Computed values

* CoAsO₄ (space group C2/m): rVV10 average volume per atom 10.7 Å3/atom
* Ti₂NbW₃N₆ (space group R3): DFT (r2SCAN) average volume per atom 10.0 Å3/atom
* YScAu₂Ga₂ (space group P-3m1): DFT (r2SCAN) average volume per atom 19.6 Å3/atom
* Mg2Si (space group Fm-3m), +1% uniaxial strain along [111]: PET-OMat-S (machine-learned potential) average volume per atom 21.6 Å3/atom [experiment: unstrained Mg2Si (Fm-3m): volume = 21.34 Å³/atom (diffraction)]